Compound; Space group; System; Functional; Theoretical band gap [eV]; measured
beta-AlCo; -; -; revTPSS; 0.0; band gap = 0 eV (metallic, no gap)
ordered In0.5Ga0.5As0.5Sb0.5; R3m; -1% uniaxial strain along [0001]; PBE+D3(BJ); 0.0; -
wurtzite CdTe; P63mc; -; mBJ; 1.7; CdTe (P63mc): band gap = 1.47 eV (film, UV-Vis absorption)
Ba2O3Pd; Immm; -1.5% biaxial strain in the (001) plane; r²SCAN; 0.3; -